Computed values

1. SnTi2O6 [C2], Sb substituting for Ti, 1 in 8: DFT (PBEsol) lattice constant a 9.945 Å, lattice constant b 5.487 Å, lattice constant c 6.145 Å, mean distance from the doped site to its 4 nearest neighbours 1.967 Å, change in volume per atom -0.702 %
2. orthorhombic germanium(II) sulfide: rev-vdW-DF2 lattice constant a 10.60 Å, lattice constant b 3.685 Å, lattice constant c 4.283 Å, density 4.155 g/cm³, mean distance to the nearest neighbour 2.458 Å, mean spacing of the layers 5.301 Å [expt.: a = 10.47, b = 3.64, c = 4.3 Å (295 K, on the paper's own axes), density = 4.24 g/cm³ (orthorhombic)]
3. ordered W₀.₇₅Mo₀.₂₅Te₂ [P-6m2]: rev-vdW-DF2 lattice constant a 3.535 Å, lattice constant c 28.21 Å
4. As2 Sb2 Zn4 Zr1 [P4/mmm], sulfur on the arsenic site (S_As) (4-fold site), x_S = 12.5%: DFT (PBEsol) (remark: doubtful: the k-mesh, or the interpolation on it, may be too coarse) lattice constant a 3.922 Å, lattice constant c 12.67 Å, mean distance from the doped site to its 4 nearest neighbours 2.751 Å, change in volume per atom -0.508 %
5. Ta₂NbN₃ (tantalum niobium nitride) [Amm2], carbon on the nitrogen site (C_N) (next to 2 Nb and 4 Ta), 1/15 substitution: r2SCAN meta-GGA lattice constant a 2.882 Å, lattice constant b 2.952 Å, lattice constant c 15.33 Å, mean distance from the doped site to its 6 nearest neighbours 2.229 Å, change in volume per atom 0.367 %
6. Zr4N4Cl3Br, sheet: r2SCAN meta-GGA lattice constant a 7.119 Å, lattice constant b 8.248 Å, height between the outermost atoms 5.821 Å
7. cubic disilver oxide, nitrogen on the oxygen site (N_O), 1/8 substitution: DFT (PBEsol) lattice constant a 4.701 Å, mean distance from the doped site to its 4 nearest neighbours 1.981 Å, change in volume per atom -0.982 %
8. Bi1 Sb1 Sn1 Te4 [R3m], lead on the bismuth site (Pb_Bi), 1/4 substitution: rev-vdW-DF2 lattice constant a 4.387 Å, lattice constant c 41.73 Å, mean distance from the doped site to its 6 nearest neighbours 3.219 Å, change in volume per atom -0.677 %
9. ordered Mg₀.₅Zn₀.₅O [Cm], hydrogen on the oxygen site (H_O) (site 3 of 6), 1/18 substitution: DFT (PBEsol) lattice constant a 11.84 Å, lattice constant b 3.269 Å, lattice constant c 7.664 Å, mean distance from the doped site to its 4 nearest neighbours 2.087 Å, change in volume per atom 1.012 %
10. Mg-Cd compound Mg₂Cd [Cmcm]: DFT (PBE) lattice constant a 3.256 Å, lattice constant b 15.98 Å, lattice constant c 5.036 Å, density 4.082 g/cm³, mean distance to the nearest neighbour 3.083 Å, shortest distance between two atoms 3.068 Å
11. TiMoS₄ (titanium molybdenum sulfide) [P-6m2], chlorine on the sulfur site (Cl_S) (next to 3 Mo), x_Cl = 6.25%: r2SCAN+D3(BJ) lattice constant a 3.248 Å, lattice constant c 12.04 Å, mean distance from the doped site to its 3 nearest neighbours 2.495 Å, change in volume per atom -0.471 %
12. chalcopyrite magnesium silicon arsenide [I-42d]: DFT (PBEsol) lattice constant a 5.936 Å, lattice constant c 10.61 Å, density 3.591 g/cm³, mean distance to the nearest neighbour 2.425 Å, shortest distance between two atoms 2.361 Å [expt.: a = 5.908, c = 10.6 Å]